Calculations on the W-Co compound WCo₃ (R-3m) with DFT (PBEsol) yield a density of electronic states g(E) within roughly 0.4 eV on either side of the Fermi level of 0.835 states/eV per atom, a spin polarization around the Fermi energy of -5.31 % and a maximum local spin moment of 0.268 Bohr magnetons.
Calculations on BaPdSn2 (Pnma) with AM05 (remark: doubtful: it includes the strain energy of another functional's geometry) yield an enthalpy of formation of -0.7 eV per atom.
With r2SCAN+D3(BJ), we obtain for β-acetonitrile (C₂H₃N) (at p = 6 GPa) a reciprocal of the direction-averaged inverse hole effective mass of 1.191 m_0.
Calculations on Cu₂CdSnSe₃Te (Ama2) with r2SCAN0 (remark: doubtful: it includes the strain energy of another functional's geometry) yield an energy relative to the Cm ordering of 6.040 meV atom⁻¹.
With rVV10, we obtain for C18H8B2N4O4 (P-1) (at 3 GPa) a minimum optical phonon frequency ω_min at the Γ point (imaginary modes negative) of 40.72 cm^-1.
With AM05, we obtain for lead titanium oxide (PbTiO₃) (P2₁/m) a volume per atom of 16 Å^3/atom. Experiment gives PbTiO3 (P4mm) a volume of 12.66 Å³/atom (90 K, diffraction).
With r2SCAN meta-GGA, we obtain for TaNO (C2/m) (under biaxial strain of -0.8% in the (100) plane) an E_strained − E_unstrained of 2.136 meV atom⁻¹ and a ⟨σ∥⟩ (tension positive) of -2.969 GPa.
Calculations on the Fe-Ni-Pd compound Fe₂Ni₅Pd₅ (Pmm2) (Pmm2 configuration, 67% heteroatomic pairs) with DFT (PBEsol) yield a volume per atom of 12 Å^3/atom.
Calculations on Sr2YFe3O9 (P-3m1) with r2SCAN meta-GGA yield a ρ_calc of 5.723 g cm⁻³, an average nearest-neighbor distance ⟨dNN⟩ of 2.059 angstrom, a lattice parameter a of 5.410 angstrom, a lattice parameter c of 6.589 angstrom and a mean Y-site bond distance (CN = 12) of 2.658 angstrom.
Calculations on Hf2MoS6 (R-3) (at 2 GPa) with rev-vdW-DF2 yield a volume per atom of 19 Å^3/atom.
Calculations on CaHgGe (P4/nmm) with SCAN yield a R at 589 nm of 61.15 %, an index of refraction at 589 nm of 4.540, an optical constant k at λ = 589 nm of 4.007, an index of refraction at 193 nm of 0.936 and an optical constant k at λ = 193 nm of 1.707.
With r2SCAN meta-GGA, we obtain for rock-salt ZnTe an elastic stiffness constant C44 of 24.43 GPa, a νH of 0.309, an aggregate compressional wave velocity VP of 3.780 km s⁻¹, an aggregate shear-wave velocity VS of 1.988 km s⁻¹ and a Debye temperature (elastic) of 231.3 K. Experiment gives ZnTe (F-43m) a Poisson's ratio of 0.31, a longitudinal speed of sound of 3.8 km/s (298 K) and a Debye temperature of 223 K.
Calculations on TiScBr6 (R-3) with r2SCAN+D3(BJ) yield a spin polarization around the Fermi energy of 100 % and a maximum local spin moment of 0.927 Bohr magnetons.
With v2-sregTM, we obtain for Ta2N (P-31m) (-1.5% biaxial strain in the (0001) plane) a density of electronic states g(E) within roughly 0.2 eV on either side of the Fermi level of 0.341 states/eV per atom.
Calculations on C4H16Cl4FeN2 (P21/c) (at 2 GPa) with rVV10 yield a volume per atom of 10 Å^3/atom. As measured, C4H16Cl4FeN2 (P21/c) at ambient pressure has a volume of 11.92 Å³/atom (173 K, diffraction).
Calculations on PrCuO3 (R-3c) with DFT (PBEsol) yield a magnetization M of 0.3 μ_B/atom.